| Formula | Symmetry | Case | expt. | Functional | Remark | Result |
|---|---|---|---|---|---|---|
| Ag7Cu | C2/m, no. 12 | - | - | PET-OMAD-S (machine-learned potential) | without LO-TO splitting | maximum zone-center phonon frequency (no LO-TO splitting) 190 cm⁻¹ |
| Pt3Ni3GeSi2 | I-4m2, no. 119 | external pressure of 4 GPa | - | DFT-r2SCAN | - | mean density of states in a window of roughly ±0.2 eV centred on E_F 0.310 states/eV per atom |
| MgZn3Hg2Te6 | C2, no. 5 | - | - | DFT-HSE06 | - | D_calc 6.047 g/cm3; average nearest-neighbor distance 2.706 Å; a-axis lattice constant 6.306 Å; lattice parameter b 19.11 Å; c-axis lattice parameter 6.324 Å; ∠(a, c) of the conventional cell 90.02 deg |
| InHfTi2N4 | P2/m | - | - | DFT-r2SCAN | - | a-axis lattice constant 5.428 Å; lattice parameter b 3.127 Å; c-axis lattice parameter 5.456 Å; D_calc 8.479 g/cm3; average nearest-neighbor distance 2.194 Å; ∠(a, c) of the conventional cell 109.7 deg |
| Ba2Cu2NiO2Se2 | I4/mmm, no. 139 | - | - | AM05 | - | magnetic moment 0.03 μB per atom |
| Ta3Rh5 | Cmmm | +2.4% biaxial strain in the (010) plane | - | revTPSS | - | calculated band gap 0.00 eV |
| C8H6S2 | P2_1/c, no. 14 | ε_[001] = -1.5%, uniaxial | unstrained C8H6S2 (P21/c): volume = 11.00 Å³/atom (100 K, diffraction) | rVV10 | - | cell volume per atom 11.4 A^3/atom |
| V7Ga2O6 | C2/m | on the lattice of Ti7Ga2O6 | - | DFT-r2SCAN | - | mean density of states in a window of roughly ±0.4 eV centred on E_F 0.577 states/eV per atom; spin polarization P close to the Fermi level 63.58 %; maximum atom-resolved spin moment 1.850 μB |